When gamma-germanium nitride is calculated with BEEF-vdW, the formation energy is 0.17 eV per atom. In the lab, Ge3N4 (phase not stated) shows a formation enthalpy of -65.3 kJ/mol, or -0.0967 eV/atom (298 K). When orthorhombic chromium arsenide (Pnma, #62) is calculated with revPBE+D3, the formation energy is -0.27 eV per atom. We ran vdW-DF2 on monoclinic sodium hexatitanate (C2/m, #12) and found that its volume is 12.9 Å³ per atom. As measured, it has a volume of 12.20 Å³/atom (diffraction). When tetragonal Tl₄PbTe₃ (I4/mcm, #140) is calculated with r2SCAN-L, the volume is 34.0 Å³ per atom. As measured, it has a volume of 31.96 Å³/atom (diffraction). We ran r²SCAN on fluorite ceria and found that its lattice constant a is 5.438 Å. In experiments on CeO2 (Fm-3m), a = 5.411 Å (fluorite, powder, after six TPR/OSC redox cycles, XRD). We ran revPBE on B2 ruthenium aluminide and found that its formation energy is -0.64 eV per atom. In the lab, RuAl (Pm-3m) shows a formation enthalpy of -109 kJ/mol (calorimetry). We ran PBE+D3 on Re2Al (I4/mmm) and found that its formation energy is -0.27 eV per atom. We ran PBE+D3 on YGa (Cmcm) and found that its lattice constant a is 4.287 Å, its lattice constant b is 10.798 Å and its lattice constant c is 4.026 Å. As measured, it has a = 4.302, b = 10.86, c = 4.073 Å (on the paper's own axes). We ran DD-RSH-CAM with spin-orbit coupling on Hg3Se2Br2 (C2/m) (on the r2SCAN+rVV10 structure) and found that its computed least direct gap is 3.02 eV. Experiment gives it a band gap of 2.22 eV (direct). When La10OSe14 (I41/acd) is calculated with revPBE+D3, the formation energy is -2.20 eV per atom. We ran rVV10 on NaBrO3 (P213) and found that its volume is 14.9 Å³ per atom. In experiments on it, the volume is 15.09 Å³/atom (diffraction). When perite PbBiO₂Cl is calculated with LDA, the lattice constant a is 5.548 Å, the lattice constant b is 12.040 Å and the lattice constant c is 5.508 Å. Experiment gives PbBiO2Cl (Cmcm) a = 5.627, b = 12.425, c = 5.575 Å (diffraction, on the paper's own axes). We ran LDA on B2 RuGa (Pm-3m) and found that its formation energy is -0.30 eV per atom. In experiments on RuGa (Pm-3m), the formation enthalpy is -70.8 kJ/mol, or -0.367 eV per atom (give or take 0.024, by direct synthesis calorimetry). We ran HSE06, corrected for spin-orbit coupling on BaAg2SnS4 (I222) and found that its computed band gap is 1.42 eV. As measured, it has a band gap of 1.77 eV (powder, UV-Vis-NIR diffuse reflectance). We ran vdW-DF3-opt2 on C15 ZrCo2 (Fd-3m) and found that its volume is 13.3 Å³ per atom. Measurements on it find a volume of 13.89 Å³/atom (diffraction). We ran r2SCAN+rVV10 on Tl (P63/mmc) and found that its elastic constant C33 is 59.2 GPa, its elastic constant C44 is 8.5 GPa and its elastic constant C66 is 3.9 GPa. In experiments on it, the C33 is 52.91 GPa (alpha, hcp, single crystal, 295 K, adiabatic), the C44 is 7.3 GPa (hexagonal, single crystal, 298 K) and the C66 is 2.7 GPa (hexagonal, single crystal, 298 K). We ran HSE on rutile manganese(II) fluoride (P4₂/mnm, #136) (remark: without LO-TO splitting) and found that its highest zone-center phonon frequency is 471 cm⁻¹. In experiments on it, the highest zone-centre phonon is 476 cm⁻¹ (polarized Raman scattering at room temperature). When cubic Bi₁₂GeO₂₀ (I23, #197) is calculated with r²SCAN, the static dielectric constant is 37.5. Measurements on it find a static permittivity of 38 (constant strain). When orthorhombic Sm₄GaSbS₉ (Aea2, #41) is calculated with revPBE+D3, the formation energy is -1.69 eV per atom. We ran SCAN on lacunar spinel AlV₄S₈ (F-43m, #216) and found that its volume is 17.4 Å³ per atom. When triclinic Rb₂In₂(Te₄O₁₀)(TeO₃)₂ (P-1, #2) is calculated with r2SCANh, the computed band gap is 4.27 eV. When monoclinic Sm₂Mn₃Sb₄S₁₂ (C2/m, #12) is calculated with optB88-vdW, the formation energy is -0.88 eV per atom. We ran revPBE+D3 on type-II clathrate Na₃Si₁₇ and found that its longitudinal speed of sound is 7.88 km/s, its transverse speed of sound is 4.43 km/s and its Debye temperature is 547 K. Experimentally, it has a Debye temperature of 575 K (type-II clathrate, calorimetric, heat capacity). We ran AM05 on zircon-type lutetium orthovanadate (remark: without LO-TO splitting) and found that its highest zone-center phonon frequency is 902 cm⁻¹. In experiments on it, the highest zone-centre phonon is 900 cm⁻¹ (single crystal, polarized micro-Raman spectroscopy).